Computed values

crystal; symmetry; system; theory; result; experiment
CoAgCu2; Pmm2, no. 25; -; DFT (PBEsol); "lattice parameter along the a axis 2.562 Å; b-axis length 4.238 Å; c 4.633 Å; theoretical density 9.701 g cm⁻³; average nearest-neighbour interatomic distance 2.529 Å"; -
L10 PtZn; -; at a pressure of 3 GPa; DFT (PBE); "lattice parameter along the a axis 2.862 Å; c 3.512 Å; theoretical density 15.04 g cm⁻³; average nearest-neighbour interatomic distance 2.679 Å; shortest Zn–neighbor distance in the first coordination shell 2.679 Å; maximum distance from Zn to its first-shell neighbors 2.862 Å"; PtZn (P4/mmm) at ambient pressure: a = 2.864, c = 3.51 Å (diffraction)
CdSn5Se6; Cmm2, no. 35; uniaxial [010] strain of +0.5%; rVV10; "lattice parameter along the a axis 7.586 Å; b-axis length 22.41 Å; c 4.085 Å; theoretical density 5.642 g cm⁻³; average nearest-neighbour interatomic distance 2.898 Å; shortest Cd–neighbor distance in the first coordination shell 2.734 Å"; -
PbCdSSe; Pmm2, no. 25; -; DFT (PBEsol); "lattice parameter along the a axis 4.205 Å; b-axis length 5.658 Å; c 4.249 Å; theoretical density 7.074 g cm⁻³; average nearest-neighbour interatomic distance 2.720 Å"; -
ErNd2Ni3Ga8; Immm, no. 71; -; DFT (PBE); "lattice parameter along the a axis 4.242 Å; b-axis length 9.685 Å; c 12.19 Å"; -
cadmium indium selenide; I-42m, no. 121; biaxial ε∥ = -2.4%, (001) plane; DFT (PBEsol); "lattice parameter along the a axis 5.633 Å; c 12.09 Å; theoretical density 5.697 g cm⁻³; average nearest-neighbour interatomic distance 2.602 Å; shortest In–neighbor distance in the first coordination shell 2.595 Å; maximum distance from In to its first-shell neighbors 2.595 Å"; unstrained CdIn2Se4 (tetragonal pseudocubic, P-42m): density 5.54 g/cm³
lithium tetraiodoaluminate; P-4m2, no. 115; -; PBE+D3(BJ); "lattice parameter along the a axis 4.486 Å; c 9.911 Å; theoretical density 4.508 g cm⁻³; average nearest-neighbour interatomic distance 2.692 Å"; -
PtPb4; P4/nbm, no. 125; at a pressure of 4.5 GPa; DFT (PBEsol); "lattice parameter along the a axis 6.605 Å; c 5.701 Å; theoretical density 13.67 g cm⁻³; average nearest-neighbour interatomic distance 2.856 Å; shortest Pb–neighbor distance in the first coordination shell 2.856 Å; maximum distance from Pb to its first-shell neighbors 3.672 Å"; PtPb4 (P4/nbm) at ambient pressure: a = 6.666, c = 5.978 Å (powder X-ray diffraction)
Fe2Pt3Pd3; P4mm, no. 99; biaxial ε∥ = -2.25%, (001) plane; DFT (PBE); "lattice parameter along the a axis 3.809 Å; c 8.016 Å; theoretical density 14.51 g cm⁻³; average nearest-neighbour interatomic distance 2.694 Å; shortest Pd–neighbor distance in the first coordination shell 2.694 Å; maximum distance from Pd to its first-shell neighbors 2.770 Å"; -
TaNbW2C4; P2/m, no. 10; -; r2SCAN meta-GGA; "lattice parameter along the a axis 5.404 Å; b-axis length 3.128 Å; c 5.414 Å; theoretical density 13.27 g cm⁻³; average nearest-neighbour interatomic distance 2.199 Å; interaxial angle β in the conventional cell 109.5 deg"; -
Sn2PbSi; P3m1, no. 156; at a pressure of 4.5 GPa; DFT (PBE); "lattice parameter along the a axis 4.366 Å; c 7.416 Å; theoretical density 6.411 g cm⁻³; average nearest-neighbour interatomic distance 2.643 Å; mean bond length between the Pb site and its 4 nearest neighbours 2.822 Å"; -
InGaPSb; P3m1, no. 156; -; DFT (PBEsol); "lattice parameter along the a axis 4.221 Å; c 6.953 Å; theoretical density 5.220 g cm⁻³; average nearest-neighbour interatomic distance 2.480 Å; shortest In–neighbor distance in the first coordination shell 2.571 Å; maximum distance from In to its first-shell neighbors 2.818 Å"; -
In2PBr; Ima2, no. 46; -; DFT (PBEsol); "lattice parameter along the a axis 6.691 Å; b-axis length 7.837 Å; c 8.106 Å; theoretical density 5.321 g cm⁻³; average nearest-neighbour interatomic distance 2.780 Å"; -
ordered Ge1.5Si1.5N4; Cc, no. 9; biaxial ε∥ = +2%, (100) plane; DFT (PBE); "lattice parameter along the a axis 7.976 Å; b-axis length 14.21 Å; c 5.941 Å; theoretical density 4.085 g cm⁻³; average nearest-neighbour interatomic distance 1.778 Å; shortest N–neighbor distance in the first coordination shell 1.736 Å"; -
Ge3BiGaTe6; R3m, no. 160; biaxial ε∥ = -2.4%, (0001) plane; rev-vdW-DF2; "lattice parameter along the a axis 4.095 Å; c 64.27 Å; theoretical density 6.737 g cm⁻³; average nearest-neighbour interatomic distance 2.872 Å; shortest Ge–neighbor distance in the first coordination shell 2.795 Å; maximum distance from Ge to its first-shell neighbors 3.184 Å"; -
La2ZnVO6; P4/mmm, no. 123; -; DFT (PBEsol); "lattice parameter along the a axis 3.846 Å; c 7.923 Å; theoretical density 6.944 g cm⁻³; average nearest-neighbour interatomic distance 2.057 Å"; -